{"formula": "ordered HfSe0.75S1.25", "sg": "Cm", "xc": "HSE06@PBE", "calculated smallest direct gap [eV]": 1.516}
{"formula": "CuPt-ordered Al0.5Ga0.5As(11-20) surface", "sg": "R3m", "case": "8.0 Å thick film", "xc": "HSE06@PBE", "calculated smallest direct gap [eV]": 2.133}
{"formula": "red copper oxide(111) surface", "sg": "Pn-3m", "case": "4.9 Å thick film", "xc": "HSE03", "calculated smallest direct gap [eV]": 1.810, "measured": "bulk Cu2O (Pn-3m): band gap 2.1 eV (298 K)"}
{"formula": "ordered HgSe0.5Te0.5(11-20) surface", "sg": "P3m1", "case": "4.6 Å thick film", "xc": "HSE", "calculated smallest direct gap [eV]": 2.164}
{"formula": "ordered Zr0.5Ti0.5O2(100) surface", "sg": "Pmn21", "case": "7.8 Å thick film", "xc": "HSE", "calculated smallest direct gap [eV]": 5.522, "measured": "bulk Zr0.5Ti0.5O2 (alloy, Pbcn): band gap 3.65 eV (diffuse reflectance at room temperature)"}
{"formula": "dicadmium stannate", "sg": "Pbam", "xc": "PBE+D3", "calculated smallest direct gap [eV]": 0.439}
{"formula": "HgSbS3", "sg": "P-1", "case": "freestanding sheet, 1L nanosheet", "xc": "PBE+D3(BJ)", "calculated smallest direct gap [eV]": 1.309}
{"formula": "zinc-blende aluminum monophosphide(110) surface", "case": "11.6 Å thick film", "xc": "HSE06@PBE", "calculated smallest direct gap [eV]": 2.440, "measured": "bulk AlP (F-43m): smallest direct gap 3.62 eV"}
{"formula": "TlI", "sg": "Cmcm", "case": "sheet, 2 layers", "xc": "GLLB-SC", "calculated smallest direct gap [eV]": 3.958, "measured": "bulk TlI (Cmcm): band gap 2.79 eV"}
{"formula": "muriate of potash(001) surface", "case": "18.7 Å thick film", "xc": "GGA-PBEsol", "calculated smallest direct gap [eV]": 5.042, "measured": "bulk KCl (Fm-3m): band gap 8.4 eV (direct)"}
{"formula": "ferroelectric lithium metatantalate(11-20) surface", "sg": "R3c", "case": "7.7 Å thick film", "xc": "HSE06@PBE", "calculated smallest direct gap [eV]": 4.947, "measured": "bulk LiTaO3 (R3c): smallest direct gap 4.9 eV (298 K)"}
{"formula": "CsKTe3(110) surface", "sg": "Cmc21", "case": "6.9 Å thick film", "xc": "HSE06@PBE", "calculated smallest direct gap [eV]": 1.819}
{"formula": "BiPO4", "sg": "Cmcm", "case": "(001) surface, 3.6 Å film", "xc": "HSE06@PBE", "calculated smallest direct gap [eV]": 4.792}
{"formula": "ordered Ga0.8Al0.2P0.8As0.2(11-20) surface", "sg": "R3m", "case": "3.9 Å thick film", "xc": "GGA-PBEsol", "calculated smallest direct gap [eV]": 1.968}
{"formula": "MgCdSe2", "sg": "R3m", "case": "(11-20) surface, 4.3 Å film", "xc": "HSE06@PBE", "calculated smallest direct gap [eV]": 3.321}
{"formula": "InAl2P2As", "sg": "P3m1", "xc": "PBE0@PBE", "calculated smallest direct gap [eV]": 3.152}